Calculated properties

crystal	space group	case	method	remark	result	experiment
Ge2 Mo1 Si2 Ti1(1 0 0) surface	C2	film 4.2 angstroms in thickness	r²SCAN	doubtful: it includes the strain energy of another functional's geometry	surface formation energy 1.3 J m⁻²	-
monoclinic indium tantalate(0 0 1) surface	-	film 7.8 angstroms in thickness	r²SCAN	-	average nearest-neighbour interatomic distance 1.931 Å; slab thickness d between the centres of the outermost atoms 6.855 Å; closest atom–atom distance 1.820 Å	-
BaZrTe6	Amm2	-	PET-OMAD-S (machine-learned potential)	doubtful: it includes the strain energy of another functional's geometry	ΔEf -0.7 eV atom⁻¹	-
Ga1 In1 S1 Se1	-	Cd incorporated on the In sublattice (Cd_In) in a sheet, 1 out of 9	PBE	doubtful	workfunction 6.0 eV	-
Cd2SbPS6	Cm	-	GLLB-SC	-	theoretical Eg 2.6 eV	-
N4 Sc3 Ti1	Pm-3m	-	vdW-DF-cx	doubtful: it includes the strain energy of another functional's geometry	excess enthalpy over a mechanical mixture of Fm-3m ScN and Fm-3m TiN 11.06 meV atom⁻¹	-
ordered AlP0.5As0.5(11-20) surface	R3m	film 6.0 angstroms in thickness	HSEsol	-	ionisation energy 5.9 eV	-
tetragonal WSi2	I4/mmm	Sn substituting for Si, 1 in 18	PET-OMat-S (machine-learned potential)	-	substitution energy E_sub 2.2 eV	-
In1 O7 Sc1 Si2	C2	-	B3LYP	-	theoretical widest DOS gap near the Fermi level EF 5.759 eV; theoretical ε(lowest unoccupied) − ε(highest occupied) 5.759 eV	-
4H-gallium(II) selenide	-	-	PBE+D4	-	mean atomic volume 24 Å3/atom	volume 24.41 Å³/atom (diffraction)
Al1 In1 O3	Cm	-	PBEsol	doubtful	directionally averaged hole effective mass (harmonic mean) 2.857 m_e	-
HfMoSi	Pnma	(010) surface, 3.5 Å film	PBE	-	workfunction 3.6 eV	-
ordered Hf0.6Zr0.4C	C2/m	Nb incorporated on the Hf sublattice (Nb_Hf) (site 2 of 2), 1 out of 9	PBEsol	-	density of states N(E) averaged over approximately EF ± 0.4 eV 0.168 states/eV per atom	-
lanthanum yttrium oxide(11-20) surface	P3m1	film 5.7 angstroms in thickness	PBE	-	ionisation energy 3.8 eV	-
Ga5As4Sb	Imm2	-	PBEsol	-	mean atomic volume 24 Å3/atom	-
C2 Nb1 V1	P4/mmm	-	PBEsol	-	density of states N(E) averaged over approximately EF ± 0.2 eV 0.525 states/eV per atom; mean Fermi speed 5.021 10⁵ m/s	-
Al2 Ga1 In3 Se6	-	two-dimensional structure	r²SCAN	-	maximum zone-centre phonon frequency ω_max of the modelled cell 365.9 cm-1	-
cobalt	-	slab cut parallel to the (001) plane, about 9 Å thick, with copper in place of the outermost cobalt	PBEsol	-	average nearest-neighbour interatomic distance 2.444 Å; thickness between the outermost atoms 6.960 Å; distance from a substituted site to the nearest host atom in the film 2.483 Å	-
Cd1 Cl6 Hf1	R3	-	PBE	-	theoretical Eg 3.7 eV	-
ordered GaAs0.5Sb0.5	P3m1	neutral vacant Ga site (Va_Ga) (next to 1 As and 3 Sb), 36-atom supercell, referenced to the pure elements	WC	doubtful: it includes the strain energy of another functional's geometry	formation energy E_f 1.8 eV	-
C4 N1 Nb4 Ta1	Amm2	-	PET-MAD-S 1.6 (machine-learned potential)	-	mean atomic volume 11 Å3/atom	-
Nb1 O5 V1	Cm	Ta incorporated on the Nb sublattice (Ta_Nb), 1 out of 4	r²SCAN	-	unit-cell parameter a 12.30 Å; b 3.709 Å; unit cell dimension c 4.008 Å; mean distance between the dopant and its 6 nearest neighbours 1.996 Å; relative variation of the volume per atom -0.393 %	-
C1 Ge3 Si4	P-43m	-	PBEsol	-	density of states N(E) averaged over approximately EF ± 0.4 eV 0.108 states/eV per atom; Hill-averaged shear modulus GH 63.09 GPa; Hill-averaged Young's modulus 156.5 GPa; excess enthalpy over a mechanical mixture of F-43m SiGe and F-43m SiC 259.5 meV atom⁻¹; νH 0.240; theoretical Vickers hardness (Hv, empirical model) 9.527 GPa	-
N2 Ti1 W1(11-20) surface	P-6m2	film 5.7 angstroms in thickness	PBE	-	theoretical Eg 0.0 eV	-